DFT results

r2SCAN run on CuN3 [I41/amd] finished: enthalpy of formation = 0.60 eV/atom [experimental value: formation enthalpy = 281 kJ/mol]
r2SCAN+U run on AgTaF6 [R-3] finished: enthalpy of formation = -2.98 eV/atom
PBE+D3 run on P2NH3S2 [P1] finished: enthalpy of formation = -0.22 eV/atom
r2SCAN run on MoTc2Ga2Ge4 [I4mm] finished: enthalpy of formation = -0.19 eV/atom
r2SCAN+rVV10 run on NbI3Br [P21/c] finished: enthalpy of formation = -0.67 eV/atom
PBE run on LuAuS2 [R-3m] finished: enthalpy of formation = -1.28 eV/atom
r2SCAN+rVV10 run on Rb2Pb2S3 [I213] finished: enthalpy of formation = -0.92 eV/atom
r2SCAN run on ordered LuAs0.25P0.75 [R-3m] finished: enthalpy of formation = -1.77 eV/atom
r2SCAN run on Ta2V2Fe3 [P6/mmm] finished: enthalpy of formation = -0.10 eV/atom
r2SCAN+rVV10 run on Rb4MnTeCl4 [Cm] finished: enthalpy of formation = -1.90 eV/atom
r2SCAN run on BaLu2Si2 [P-3m1] finished: enthalpy of formation = -0.51 eV/atom
r2SCAN+U run on LaBi3Fe4O12 [R3] finished: enthalpy of formation = -1.85 eV/atom
r2SCAN+rVV10 run on RbMnH3 [R-3m] finished: enthalpy of formation = -0.17 eV/atom
r2SCAN+U run on InF3 [R-3c] finished: enthalpy of formation = -2.82 eV/atom [experimental value: formation enthalpy = -1189 kJ/mol]
rev-vdW-DF2 run on S2N2 [P21/c] finished: enthalpy of formation = 0.65 eV/atom [experimental value: formation enthalpy = 460 kJ/mol for S4N4 (monoclinic, 298 K)]
r2SCAN run on TiFeBC [Cmcm] finished: enthalpy of formation = -0.58 eV/atom
r2SCAN+U+rVV10 run on Mn2FeCl6 [P21212] finished: enthalpy of formation = -1.48 eV/atom
r2SCAN run on KMn4As3 [P4/mmm] finished: enthalpy of formation = -0.57 eV/atom
r2SCAN run on CsSbF6 [P6322] finished: enthalpy of formation = -2.77 eV/atom
r2SCAN run on Ga2HfSe4 [P3m1] finished: enthalpy of formation = -1.06 eV/atom
r2SCAN run on Cr3MoSe6 [R-3] finished: enthalpy of formation = -0.73 eV/atom
r2SCANh run on Na2LiAs [P63/mmc] finished: enthalpy of formation = -0.66 eV/atom
r2SCAN+U run on CoCrVO7 [P-1] finished: enthalpy of formation = -1.71 eV/atom
r2SCAN run on KSr3NbO6 [R-3c] finished: enthalpy of formation = -2.90 eV/atom
r2SCAN run on LiGdCuI5 [P-1] finished: enthalpy of formation = -1.18 eV/atom
r2SCAN+rVV10 run on K2PtI4Cl2 [I4/mmm] finished: enthalpy of formation = -1.06 eV/atom
HSEsol run on Mg2GeSiAs4 [I-4] finished: enthalpy of formation = -0.37 eV/atom
r2SCAN+rVV10 run on Ra2CaBr6 [I4/m] finished: enthalpy of formation = -2.37 eV/atom
r2SCAN+U run on ZnGaCrO4 [Imma] finished: enthalpy of formation = -2.17 eV/atom
r2SCAN run on Sr2TmNbO6 [Imm2] finished: enthalpy of formation = -3.38 eV/atom
r2SCAN+rVV10 run on Na2Ni2Pd3S6 [Immm] finished: enthalpy of formation = -0.65 eV/atom
r2SCAN run on Gd2BrCl3 [P3m1] finished: enthalpy of formation = -2.26 eV/atom